Within GGA-PBE, CoNiGeSi in P21 is found to have a density of electronic states g(E) within roughly 0.2 eV on either side of the Fermi level of 0.472 states/eV per atom.
a (10-11)-oriented hcp copper surface in P6_3/mmc (9.8 Å film) was studied in DFT-LDA (remark: doubtful: it includes the strain energy of another functional's geometry), where its surface formation energy equals 1.89 J m-2. Measurements on Cu (fcc, Fm-3m) find a mean surface energy of 1.75 J/m².
The (110) surface of HfSiO4 in F-43m (11.7 Å film) was studied in RPBE, where its computed lowest direct bandgap equals 0.711 eV.
A 2D form of Si3H in P-3m1 (2 layers) was studied in GLLB-SC, where its hole effective mass (harmonic mean over directions) equals 0.234 m_0.
Within GW (G0W0@PBE), zinc-blende boron phosphide in F-43m is found to have a computed band gap Eg of 1.97 eV. As measured, it has a band gap of 2.0 eV (adamantine, 300 K).
Within vdW-DF-C09, a (010)-oriented C54-titanium disilicide surface (10.2 Å film) is found to have a density of electronic states g(E) within roughly 0.2 eV on either side of the Fermi level of 0.559 states/eV per atom.
Within GGA-PBE, ordered Fe3Zn0.5Hg0.5C in Fm-3m is found to have a mean atomic volume of 11.3 Å³ per atom.
Within PET-MAD-S 1.6 (machine-learned potential), a (100)-oriented W2MoSi6 surface in C2/m (17.8 Å film) is found to have a surface formation energy of 2.49 J m-2.
The (001) surface of SnSiO4 in P21 (9.4 Å film) was studied in GGA-PBE, where its average nearest-neighbor distance equals 1.702 Å, its geometric slab thickness excluding atomic radii equals 7.139 Å and its shortest nearest-neighbor distance equals 1.613 Å.
Within GGA-PBEsol, a (100) thin film of ZrO2 (zirconium dioxide) (about 8 Å thick) is found to have a computed lowest direct bandgap of 3.594 eV.
Within AM05, a germanium-for-aluminum substitution (GeAl) in orthorhombic cesium alanate (1 in 4) is found to have a computed largest eigenvalue gap in the neighborhood of the Fermi level of 3.057 eV and a computed electronic gap between occupied and empty levels of 0.000 eV.
Within rVV10, a 2D form of ordered Sn0.5Ge0.5Se in Pmc2_1 (3 layers) is found to have an average nearest-neighbor distance of 2.677 Å, an out-of-plane distance between the outermost atoms of 14.36 Å and an avg. interlayer spacing of 5.759 Å.
Within r²SCAN, an indium-for-germanium substitution (InGe) (next to 2 Ge and 8 Mo) in Mo5Ge3 in I4/mcm (16.7% In) is found to have a density of electronic states g(E) within roughly 0.4 eV on either side of the Fermi level of 0.561 states/eV per atom.
Within SevenNet-0 (machine-learned potential), a (11-20)-oriented MnCo surface in P-6m2 (3.7 Å film) is found to have a surface formation energy of 2.27 J m-2.
CoPt in P2/m was studied in GGA-PBEsol, where its unit-cell parameter a equals 4.525 Å, its b equals 2.660 Å, its lattice parameter c equals 6.454 Å, its calculated density equals 16.29 g/cm³, its average nearest-neighbor distance equals 2.567 Å and its cell angle beta (conventional cell) equals 90.75 °. Measurements on CoPt (phase not stated) find a density of 15.74 g/cm³ (annealed, partially ordered).
Within HSE06@PBE, a (001)-oriented rutile-type silicon dioxide surface (4.0 Å film) is found to have a computed lowest direct bandgap of 4.054 eV. In experiments on bulk SiO2 (P42/mnm), the optical gap is 8.75 eV (single crystal, 290 K, optical absorption threshold).
Within GGA-PBEsol, Hf2ZrTiO8 in Pm is found to have a unit-cell parameter a of 5.703 Å, a b of 3.395 Å and a lattice parameter c of 7.301 Å.
A chlorine-for-iodine substitution (ClI) in cesium hexaiodostannate double perovskite (1 in 24) was studied in GGA-PBE, where its unit-cell parameter a equals 12.01 Å, its average distance from the dopant atom to the nearest neighboring atom equals 2.503 Å and its volumetric strain based on volume per atom equals -0.852 %.
a (100)-oriented SnSi2Ge3 surface in I-4m2 (8.1 Å film, hydrogen-capped) was studied in HSE06@PBE, where its E_vac − E_VBM equals 4.70 eV.
Within DFT-LDA, a germanium-for-gallium substitution (GeGa) in hexagonal gallium(II) telluride in P6_3/mmc (1 in 16) (remark: doubtful: it includes the strain energy of another functional's geometry) is found to have a substitutional energy of 1.08 eV.
A 2D form of 3R-niobium disulphide (3 layers) was studied in rev-vdW-DF2, where its electron work function equals 6.32 eV.
ordered W0.25Mo0.75SeTe in P-6m2 was studied in rev-vdW-DF2, where its ΔEf equals -0.39 eV/atom.
A 2D form of GaTeCl in Pnnm (1 layer) was studied in PBE0@PBE, where its E_vac − E_VBM equals 7.36 eV.
A 2D form of MnCrAl2O4Cl4 in Fmm2 (2 layers) was studied in vdW-DF-cx, where its largest local magnetic moment (spin contribution) equals 3.720 μ_B.
ordered LiFeP0.5As0.5 in Cmm2 (under +1% of biaxial strain in the (110) plane) was studied in GGA-PBEsol, where its unit-cell parameter a equals 5.198 Å, its b equals 5.290 Å and its lattice parameter c equals 6.046 Å.
Within LDA+U, the (11-20) surface of 2H-CuInO2 in P63/mmc (5.0 Å film) is found to have a computed band gap Eg of 0.39 eV.
Within GGA-PBEsol, a neutral Be vacancy (site 1 of 2) in Be2Mn in P63/mmc (36-atom cell) is found to have a density of electronic states g(E) within roughly 0.4 eV on either side of the Fermi level of 0.625 states/eV per atom.
Within GGA-PBE, TaV3Nb2N6 in P-6 is found to have a ΔEf of -1.33 eV/atom.
Within HSE06@PBE, a (10-10)-oriented 2H-aluminium phosphide surface (16.7 Å film) is found to have a computed lowest direct bandgap of 2.693 eV. When bulk AlP (zincblende, F-43m) is measured, the smallest direct gap is 3.62 eV (300 K, excitonic gap, photoluminescence).
A neutral iron vacancy (VFe) in KFeSe2 in C2/c (32-atom cell, from the pure elements) was studied in MACE-MPA-0 (machine-learned potential) (remark: doubtful: it relaxed to a cell whose proportions differ from the given one's by over 8%), where its formation energy E_f equals 1.29 eV.
Within GGA-PBE, ordered Al0.75In0.25Sb0.75As0.25 in R3m is found to have a hole effective mass (harmonic mean over directions) of 0.133 m_0, a polycrystalline shear modulus in the Voigt-Reuss-Hill approximation of 27.81 GPa, an E_VRH of 70.23 GPa, a highest Γ-point phonon frequency of the simulation cell of 321.9 1/cm and an energy relative to the composition-weighted average of Al3InSb4 and Al3InAs4 in their P-43m forms of 21.25 meV per atom.
Within PW91, a (100)-oriented ordered Mg0.8Cd0.2S surface in I-4m2 (4.0 Å film) is found to have a CBM depth below vacuum of 2.94 eV.